Simulation summary

TaWMo2Se8 (Pmm2), I substituting for Se (next to 1 Mo and 2 W), 1 in 16 by r²SCAN+rVV10 (remark: doubtful: it includes the strain energy of another functional's geometry) → ΔE_sub 1.1 eV
HfTa2C3 (P-3m1) by GGA-PBEsol → lattice parameter a 3.178 Å, unit-cell edge length c 7.777 Å
monoclinic Pb2Si3C5 (No. 5), (100) surface plane, thickness t = 11.2 Å by HSE06@PBE → theoretical minimum vertical band gap 1.490 eV
trigonal BaAg2S2 (No. 164), (11-20) surface plane, thickness t = 8.8 Å by GGA-PBEsol → conduction band minimum below the vacuum level 3.1 eV
rutile SnO2, (100) surface plane, thickness t = 9.5 Å by GGA-PBEsol → conduction band minimum below the vacuum level 6.4 eV [lab value: SnO2 (P42/mnm): electron affinity 4.8 eV]
body-centered cubic Nb, (110) surface plane, thickness t = 7.0 Å by GGA-PBE → workfunction 4.6 eV [lab value: work function 4.63 eV ((110) face)]
hexagonal WRu3 (No. 194), (0001) surface plane, thickness t = 4.3 Å by LDA → theoretical energy gap 0.0 eV
orthorhombic ordered Ta0.5Nb0.5As0.5P0.5 (No. 44), (010) surface plane, thickness t = 5.1 Å by revPBE (remark: doubtful: it includes the strain energy of another functional's geometry) → surface energy σ 2.4 J m⁻²
2H-SiC (P63mc), neutral C vacancy, 36-atom cell, C-rich by GGA-PBE → formation energy 4.7 eV
tetragonal Ga3P2As (No. 119), neutral As monovacancy, supercell size: 30 atoms, reference: pure elements by GGA-PBEsol (remark: doubtful: it includes the strain energy of another functional's geometry) → formation energy 2.4 eV
hexagonal TaSTe (No. 187) by rev-vdW-DF2 → lattice parameter a 3.419 Å, unit-cell edge length c 13.31 Å
Fe2Co, (010) film, about 8 Å thick ({110} on the underlying cubic axes), with Cu for the outermost Fe by r²SCAN → net magnetization 1.5 μ_B/atom
hexagonal BAs (No. 194), nanosheet, 1-layer by rev-vdW-DF2 (remark: doubtful) → formation energy 0.5 eV atom⁻¹
orthorhombic Sr3ZrTi2O9 (No. 65) by GGA-PBEsol (remark: doubtful: it includes the strain energy of another functional's geometry) → formation energy -3.3 eV atom⁻¹
tetragonal MnFe3 (No. 123) by GGA-PBEsol → lattice parameter a 2.766 Å, unit-cell edge length c 5.620 Å
Sb2Te3, nanosheet by RPBE → ionisation energy 5.0 eV